ScAlTa2O8 in Imm2; r2SCAN+D3(BJ); effective mass of electrons 0.97 m₀
ZrTi₂O in Imma; DFT-LDA (remark: doubtful: the cells may differ in a second way, such as a distortion that only some of them made, so their differences needn't come from the stated change); ΔE_f -1.7 eV/atom
AlGa₃Se₄F₄ in P3m1; PET-MAD-S 1.6+D3(BJ) (machine-learned potential) (remark: without LO-TO splitting); highest Γ-point phonon frequency 812 cm-1
ZnSnSbP in Cc; N12; atomic volume 26 Å^3/atom
ZnMoN₂ in P6₃/mmc, +0.75% biaxial strain parallel to (101̄0); PET-MAD-S 1.6+D3(BJ) (machine-learned potential); lowest zone-centre optic mode frequency (negative when imaginary) 73.40 cm-1
1T-PdSe₂, uniaxial [0001] strain of -1%; SCAN; atomic volume 20 Å^3/atom [measured: unstrained PdSe2 (Pbca): volume = 21.20 Å³/atom (diffraction)]
Ti₆HfV₂In₃ in Cmmm; DFT (PBEsol); ΔE_f -0.1 eV/atom
Sn₄SiGe₃ in Pmm2, +2.25% [001]/[100] shear strain; HSE06 hybrid DFT; elastic strain energy 1.910 meV atom⁻¹; stress in shear 0.957 GPa
Hf₂NbN₂ in R3m; M11-L; density of electronic states g(E) within roughly 0.2 eV on either side of the Fermi level 0.305 states/eV per atom
Ag₃Al in Cmmm; r2SCAN+SOC; density of electronic states g(E) within roughly 0.2 eV on either side of the Fermi level 0.251 states/eV per atom; avg. Fermi velocity v_F 10.46 10⁵ m/s
GaS in R-3m, +0.75% shear strain between [11-20] and [0001]; PET-OMat-S+D3(BJ) (machine-learned potential) (remark: without LO-TO splitting); highest Γ-point phonon frequency 357 cm-1 [measured: GaS (3R rhombohedral R-3m): highest zone-centre phonon = 362 cm⁻¹ (film, Raman)]
BaSrSb₂O₄Cl₂ in Amm2; r2SCAN+D3(BJ)-ATM; atomic volume 20 Å^3/atom